Ag2InGaTe4 in I-4, at 2 GPa by r2SCANh → theoretical band gap 1.33 eV; vs lab value: AgGa0.5In0.5Te2 (alloy, I-42d): band gap 1.14 eV (film, optical absorption)
HfRu3B in Pm-3m by mBEEF → mean density of states in a window of roughly ±0.2 eV centred on EF 0.381 states/eV per atom
CdZn2SeTe2 in Imm2 by DFT-PBEsol (remark: without LO-TO splitting) → highest-frequency Γ mode without LO–TO splitting 212 cm-1
Sc4CuRuAg4 in Cmmm by DFT-PBEsol → polycrystalline transverse sound velocity 2.275 km/s, elastic Debye temperature θD 294.3 K